Simulation summary

| Compound | Symmetry | Case | Theory | Remark | Phonon-limited resistivity at 300 K [μΩ cm] | experimental value |
|---|---|---|---|---|---|---|
| ZnPdRhMg | F-43m, #216 | - | r²SCAN | - | 4.9 | - |
| WSc2C2 | C2/c, #15 | - | r²SCAN | - | 33.8 | - |
| Sn2MoNb5 | P-4m2, #115 | - | PBEsol | doubtful | 172.0 | - |
| TaAu | P4/mmm | on the lattice of TaPt | PBEsol | - | 10.6 | - |
| InHf2B2 | Cmmm, #65 | lattice fixed to that of Ti2InB2 | PBEsol | - | 12.9 | - |
| YNi2B2C (yttrium nickel borocarbide) | I4/mmm, #139 | biaxial ε_∥ = -2.4%, (100) plane | PBEsol | - | 21.3 | unstrained YNi2B2C (I4/mmm): resistivity = 50 μΩ cm (polycrystal, 300 K, four-probe) |
| CaPdPtGa2 | I-4m2 | on the lattice of CaPdCuGa2 | PBEsol | - | 22.1 | - |
| GaAuCaBa | R3m, #160 | - | PBEsol | - | 57.2 | - |
| Al6PdCa | P4/mmm, #123 | - | r²SCAN | - | 12.0 | - |
| Mo2TiNb | Imm2, #44 | lattice fixed to that of NbWMo2 | PBEsol | - | 13.0 | - |
| L12 AgCu3 | Pm-3m, #221 | - | r²SCAN | - | 2.6 | - |
| InTi4SiN2 | P-6m2, #187 | - | PBEsol | - | 31.8 | - |
| NbZr2C3 | I4/mmm, #139 | - | r²SCAN | - | 24.5 | - |
| Zr6CO5 | P4/mmm, #123 | - | PBEsol | - | 38.4 | - |
| RhB (rhodium monoboride) | Immm, #71 | - | r²SCAN | - | 35.1 | - |
| PtCo3Si4 | R3, #146 | lattice fixed to that of Co3NiSi4 | PBEsol | - | 31.5 | - |
| WTa2Si2 | P4/mbm, #127 | - | PBEsol | - | 41.7 | - |
| fcc Ir | Fm-3m | +0.8% biaxial strain in the (111) plane | r²SCAN | - | 5.0 | unstrained Ir (fcc, Fm-3m): resistivity = 5.3 μΩ cm (273 K) |
| PtLaSb | P3m1, #156 | - | PBEsol | - | 45.5 | - |
| CoZnB | P4/nmm, #129 | - | r²SCAN | - | 15.0 | - |
| Nb2HfYGe2 | P4mm, #99 | - | PBEsol | - | 35.3 | - |
| Rh3Pd | P-6m2, #187 | - | PBEsol | - | 13.6 | - |
| PtW | Pmma, #51 | lattice fixed to that of TaPt | r²SCAN | - | 23.0 | - |
| ordered MoAs0.4P0.6 | P-6m2, #187 | lattice fixed to that of Ta5As2P3 | r²SCAN | - | 19.7 | - |
| GaHf2N | R-3m, #166 | - | r²SCAN | - | 31.7 | - |
| TiW5 | P-3m1 | - | r²SCAN | - | 5.7 | - |
| Pt2Te2SeS | Pm | - | PBEsol | doubtful: it relaxed to a cell whose proportions differ from the given one's by over 8% | 29.4 | - |
| TiTaWMo | Pm | - | PBEsol | - | 16.4 | - |
| Ta2WMoP4 | Amm2 | - | r²SCAN | - | 17.0 | - |
| AlPdCaGe | R3m, #160 | - | r²SCAN | - | 37.8 | - |
| half-Heusler SnCuMg | - | - | PBEsol | - | 5.5 | - |
| Pt2Mo-type Ni2Mo | - | - | r²SCAN | - | 16.2 | - |